DFT results

crystal  space group  theory  cell volume per atom [A^3/atom]  expt.
Sr2Si5N8  Pmn21  optB86b-vdW  12  -
Pd2Ga  Pnma  HSEsol  14  volume = 14.54 Å³/atom (diffraction)
Heusler-type trimanganese silicide  -  HSE06 hybrid DFT  15  volume = 11.67 Å³/atom (diffraction)
ZrO2  P42/nmc  r2SCAN+D4  11  volume = 11.13 Å³/atom (diffraction)
hexagonal close-packed terbium metal  -  revPBE+D3  31  volume = 32.13 Å³/atom (diffraction)
MoBr3 (molybdenum tribromide)  Pmmn  BEEF-vdW  33  volume = 28.53 Å³/atom (diffraction)
Cu2SnS3 (dicopper tin trisulfide)  Cc  SCAN  20  volume = 20.11 Å³/atom (diffraction)
cubic silicon diarsenide  -  PBE+D3  18  volume = 18.21 Å³/atom (diffraction)
CsCl-type LaAg  Pm-3m  SCAN  27  volume = 26.58 Å³/atom (diffraction)
antifluorite Na2S  Fm-3m  optB86b-vdW  23  volume = 23.39 Å³/atom (diffraction)
PbO (lead monoxide)  P4/nmm  GGA-PBE  23  volume = 19.84 Å³/atom (diffraction)
orthorhombic strontium hafnate  Pnma  r2SCAN+rVV10  14  -
Ag3PO4 (silver orthophosphate)  P-43n  AM05  14  volume = 13.68 Å³/atom (diffraction)
Re3B  Cmcm  vdW-DF-cx  12  volume = 12.21 Å³/atom (diffraction)
C40 CrSi2  P6222  SCAN  12  volume = 12.02 Å³/atom (diffraction)
Ba4Ru3O10  Cmce  LAK  15  -
gamma-CuBr  F-43m  revTPSS  23  volume = 23.09 Å³/atom (diffraction)
Na2CdGe2S6  Cc  revTPSS  25  volume = 23.99 Å³/atom (296 K, diffraction)
Li2WO4  R-3  optB88-vdW  14  volume = 13.61 Å³/atom (diffraction)
EuTiO3  Pm-3m  r2SCAN0  12  volume = 11.91 Å³/atom (diffraction)
ZrI3  Pmmn  GGA-PBEsol  37  ZrI3 (P63/mcm): volume = 37.78 Å³/atom (diffraction)
NdScO3 (neodymium scandate)  Pnma  vdW-DF3-opt2  13  volume = 12.91 Å³/atom (diffraction)
full-Heusler Pd2MnSn  -  AM05  16  volume = 16.25 Å³/atom (diffraction)
full-Heusler Fe2MnSi  -  AM05  10  volume = 10.92 Å³/atom (diffraction)